First-principles data

At the GGA-PBEsol level, Zn_Au in gold (Au) (Fm-3m) (substitution level 1/27) shows an a of 4.095 Å, a mean dopant–neighbour distance over the 12 closest atoms of 2.862 Å and a lattice volume change on a per-atom basis of -0.643 %.

At the GGA-PBE level, the (010) facet of Ta₄VC₅ (Immm) (film 8.8 angstroms in thickness) shows a work function of 3.8 eV.

At the HSE06 level, the (010) surface of Si2N2O (Cmc21) (11.1 Å film) shows an ionization energy of 7.5 eV.

According to GGA-PBE, Ni₃AgAl₆ (P-3m1) has a ρ_calc of 4.978 g/cc, a mean distance to the closest neighbouring atom of 2.493 Å, an a of 8.264 Å, a c-axis length of 5.029 Å, an average distance d_avg from Ag to the 11 nearest atoms of 2.666 Å and an average distance d_avg from Ni to the 11 nearest atoms of 2.605 Å.

According to BLYP+D3, Znᵢ⁰ in MgZnO₂ (Cm) (vs. pure elements, 36 atoms/cell) (remark: doubtful: it includes the strain energy of another functional's geometry) has an energy of formation of 4.6 eV.

At the PET-OMAD-S (machine-learned potential) level, the (11-20) facet of 2H-gallium(III) arsenide (film 6.0 angstroms in thickness) shows a surface energy σ of 0.6 J/m2. In experiments on GaAs (F-43m), the surface energy is 0.76 J/m² ((110) face, fracture surface energy).

According to GGA-PBE, a (001) film of TiSi2 (about 7 Å thick, with Al for the outermost Si) has a work function of 4.4 eV.

At the HSE06@PBE level, the (110) facet of zincblende zinc(II) sulfide (F-43m) (film 3.9 angstroms in thickness) shows an electron affinity of 3.1 eV. Experimentally, it has an electron affinity of 3.8 eV ((110) face, photoemission ionisation energy minus band gap).

At the optB88-vdW level, TaSnS₃Se (Pm) shows an E_form of -0.8 eV/atom.

According to r²SCAN, As_C in Al₂CS (R3m) (biaxially strained by -2% in the ordered crystal's own (0001) plane, 1 out of 7) has a theoretical max. energy gap near EF of 0.966 eV and a theoretical HOMO-LUMO gap of 0.000 eV.

At the GGA-PBE level, the (111) facet of LaIn₃ (Pm-3m) (film 8.3 angstroms in thickness) shows a work function of 3.6 eV.

According to GGA-PBE, the (100) facet of HfZrSiGe (Pmn2₁) (film 7.6 angstroms in thickness) has a density of states within about 0.2 eV of the Fermi energy of 0.483 states/eV per atom.

According to LDA (VWN), BaSrBi₅Sb (P4/mmm) (remark: doubtful) has a density of states within about 0.4 eV of the Fermi energy of 0.565 states/eV per atom.

At the optB88-vdW level, Mo_Nb in HfNbW₂C₃ (R3m) (substitution level 1/4) shows a density of states within about 0.4 eV of the Fermi energy of 0.341 states/eV per atom.

At the r²SCAN level, Ca₈Bi₃SbO₂ (Amm2) shows an electron effective mass of 0.24 m₀.

According to MACE-MPA-0 (machine-learned potential), the (110) facet of B2 TiZn (film 4.4 angstroms in thickness) has a surface energy σ of 1.5 J/m2.

At the PET-OMAD-S (machine-learned potential) level, the (100) surface of MnP-type IrSi (Pnma) (16.7 Å film) shows a surface energy σ of 2.8 J/m2.

At the HSE06 level, a 2D form of Hf₂SeS₃ shows an electron affinity of 5.0 eV.

At the GGA-PBEsol level, the (001) facet of CaBi₂ (Cmcm) (film 9.0 angstroms in thickness) shows a surface energy σ of 0.6 J/m2.

At the PET-MAD-S 1.6 (machine-learned potential) level, the (001) facet of ReSTe (F-43m) (film 10.0 angstroms in thickness) shows a surface energy σ of 0.6 J/m2.

At the HSE06 level, the (11-20) facet of BeSnAs₂ (R3m) (film 8.0 angstroms in thickness) shows an ionization energy of 5.3 eV.

At the LDA level, the (100) facet of In₂GaAs₃ (I-4m2) (film 6.3 angstroms in thickness) shows an electron affinity of 4.7 eV.

At the GGA-PBEsol level, the (110) facet of LuNiP (F-43m) (film 6.1 angstroms in thickness) shows a mean distance to the closest neighbouring atom of 2.413 Å, a film thickness (nucleus to nucleus) of 4.382 Å and a minimum nearest-neighbour distance of 2.378 Å.

At the r2SCAN+rVV10 level, a neutral Si vacancy (site 1 of 4) in SnSi4C5 (R3m) (30-atom cell) (remark: doubtful: the moment doesn't fit the electron count, so bands are partly filled on this k-mesh) shows a total spin moment ms of the cell of 1.131 μ_B and a largest on-site spin moment of 0.267 μ_B.